Q: What does r²SCAN give for AlGa3In2N6 in No. 156?
A: The hole mass (harmonic mean over directions) is 0.463 m_e.

Q: What does PBEsol give for Ge3TiO8 in No. 71?
A: The density is 5.622 g/cm³, the mean distance to the nearest neighbour is 1.894 Å, the lattice constant a is 5.821 Å, the lattice constant b is 6.305 Å, the lattice constant c is 6.338 Å and the mean distance from the Ti site to its 6 nearest neighbours is 1.941 Å.

Q: What does TASK give for GaIn3Te4 in No. 156 ((0001) biaxial strain, ε = -3%)?
A: The mean electron mass is 0.44 electron masses.

Q: What does PBE+D3(BJ) give for SnSeTe in No. 160?
A: The volume is 27.2 Å³ per atom.

Task: estimate the PBE+rVV10L result for Cd2CaS3 in No. 65 (remark: doubtful: it includes the strain energy of another functional's geometry).
Answer: energy of formation -0.80 eV per atom

Task: estimate the GFN1-xTB (tight binding) result for rock-salt AlAs in Fm-3m (remark: without LO-TO splitting).
Answer: top optical phonon 229 cm⁻¹
When AlAs (zinc blende, F-43m) is measured, the highest zone-centre phonon is 363 cm⁻¹ (Raman).

Q: What does PBE give for smithsonite (ZnCO3) in R-3c (at 20 GPa)?
A: The hole mass (harmonic mean over directions) is 1.590 m_e.

Task: estimate the SevenNet-l3i5+D3(BJ) (machine-learned potential) result for InNaBr4 in No. 156 (-1.5% [11-20] uniaxial strain).
Answer: volume 27.7 Å³ per atom
Measurements on unstrained InNaBr4 (P212121) find a volume of 32.80 Å³/atom (diffraction).

Task: estimate the PBEsol result for MgZn2SeTe2 in Imm2 (-1.6% biaxial strain in the (001) plane).
Answer: volume 27.2 Å³ per atom

Q: What does PBE give for NbTa3O10 in No. 38 ((001)-plane biaxial strain: -3.6%, cell clamped out of plane)?
A: The computed smallest direct gap is 3.136 eV.

Q: What does SevenNet-l3i5 (machine-learned potential) give for NbTa2ZrN4 in No. 65 (under 4.5 GPa pressure)?
A: The volume is 11.0 Å³ per atom.

Q: What does LDA give for Cu2SbI in P3m1 (on the lattice of Cu2SbBr)?
A: The density of states within about 0.4 eV of the Fermi level is 0.396 states/eV per atom.

Task: estimate the LDA result for CdZnTe2 in P3m1.
Answer: hole mass (harmonic mean over directions) 0.187 m_e

Task: estimate the HSE06@PBE result for Zr3Ge3N8 in No. 146.
Answer: computed smallest direct gap 3.480 eV

Task: estimate the PET-OMat-S (machine-learned potential) result for FeCu2SSe2 in No. 156 (+1% [11-20] uniaxial strain).
Answer: energy relative to the unstrained cell -1.298 meV/atom and uniaxial stress, positive in tension 0.509 GPa

Task: estimate the PBEsol result for VTiN2 in No. 25 ((010) biaxial strain, ε = -1%).
Answer: density of states within about 0.2 eV of the Fermi level 0.761 states/eV per atom, mean Fermi velocity 2.224 10⁵ m/s, energy relative to the unstrained cell 4.583 meV/atom and mean in-plane stress, positive in tension -7.619 GPa

Q: What does PBE+D3(BJ) give for a sheet of Sb2Te3?
A: The electron affinity is 4.13 eV.

Task: estimate the optB88-vdW result for TaVMo in P3m1.
Answer: elastic Debye temperature 314.3 K

Q: What does PBEsol give for Hf3N4 in I-43d?
A: The bulk modulus is 138 GPa.
When Hf3N4 (phase not stated) is measured, the bulk modulus is 227 GPa.

Task: estimate the PBE result for ZrMo2N3 in No. 164 ((0001) biaxial strain, ε = +1%).
Answer: volume 10.9 Å³ per atom

Task: estimate the vdW-DF result for MnFeSSe in No. 160 ((10-10) biaxial strain, ε = -2.4%).
Answer: density of states within about 0.2 eV of the Fermi level 0.466 states/eV per atom, mean Fermi velocity 3.060 10⁵ m/s, spin polarisation near the Fermi level 48.55 % and largest spin moment on one atom 3.597 μB

Q: What does r²SCAN+D3(BJ) give for Bi2Sb2SeTe5 in No. 8 (remark: doubtful: it includes the strain energy of another functional's geometry)?
A: The energy of formation is -0.21 eV per atom.

Q: What does SCAN give for Al3In2Sc3N8 in No. 8 (remark: doubtful: it includes the strain energy of another functional's geometry)?
A: The energy of formation is -1.23 eV per atom.

Task: estimate the MACE-MPA-0 (machine-learned potential) result for Al3P2As in I-4m2.
Answer: bulk modulus 93 GPa